Simulation summary

orthorhombic MoPtGa intermetallic (Cmmm), +1% uniaxial strain along [100]
functional: PBEsol+DMFT
long-time d-shell moment in the paramagnet (maximum over sites): 0.190 μ_B
largest equal-time local magnetic moment of any d shell: 1.785 μ_B
quasiparticle mass enhancement: 1.129

BaCuGa2 (Cmcm)
functional: DFT (LDA)
DOS near E_F (about ±0.2 eV): 0.462 states/eV per atom

orthorhombic HfTiVN₄ (hafnium titanium vanadium nitride) (Cmc2₁)
functional: r²SCAN+SOC
DOS near E_F (about ±0.4 eV): 0.286 states/eV per atom

cubic TiAu₃ intermetallic (Pm3̄m)
functional: r²SCAN+SOC
DOS near E_F (about ±0.2 eV): 0.940 states/eV per atom
largest atomic spin magnetic moment: 1.283 μ_B
largest orbital moment magnitude on any atom: 0.060 μ_B

monoclinic MgBeZn₄S₆ (magnesium beryllium zinc sulfide) (Cm), -2% uniaxial strain along [100]
functional: hybrid DFT (HSE06)
atomic volume: 19 Å^3/atom

orthorhombic S1 Se2 Te3 Zn6 (Amm2)
functional: r²SCAN+rVV10+SOC
remark: doubtful: it includes the strain energy of another functional's geometry
relative energy vs. Pmm2 ordering: 0.547 meV atom⁻¹

trigonal Ru₂NiCu₅ intermetallic (P3m1)
functional: DFT (r2SCAN)
DOS near E_F (about ±0.2 eV): 0.767 states/eV per atom

orthorhombic barium orthothiosilicate (Ama2), on the lattice of Sr2SiS4
functional: DFT (r2SCAN)
calculated band-gap energy: 3.4 eV

Nb2S2SeTe, sheet
functional: DFT (LDA)
calculated band-gap energy: 0.0 eV

orthorhombic Ca3 P1 Sb1 (Pmmn)
functional: DFT (PBEsol)
strong-absorption onset (α = 10 μm⁻¹): 1.590 eV
reflectivity at 589 nm: 40.48 %
RI at 589 nm: 4.059
Im(ñ) at 589 nm: 1.298
RI at 193 nm: 1.171
Im(ñ) at 193 nm: 1.823

α-TeO2 (P41212), +1% biaxial strain in the (001) plane
functional: hybrid DFT (HSE06)
calculated E_g^dir: 4.160 eV
hole eff. mass (directional harmonic avg.): 2.717 m0
median optical transition energy: 7.863 eV
E_strain: 0.304 meV atom⁻¹
avg. in-plane stress (+ = tension): 0.746 GPa
measured: unstrained TeO2 (alpha-TeO2 (paratellurite), P41212): smallest direct gap = 3.79 eV (powder, diffuse reflectance spectroscopy)

rhombohedral ordered In₀.₂₅Sc₀.₇₅N (R3m), +2.4% biaxial strain in the (0001) plane
functional: DFT (r2SCAN)
a: 3.565 Å
cell parameter along the c axis: 33.24 Å
crystal density: 4.163 g/cm^3
mean nearest-neighbor separation: 2.115 Å
d_min(N–first shell): 2.091 Å
longest N bond length in the first coordination shell: 2.185 Å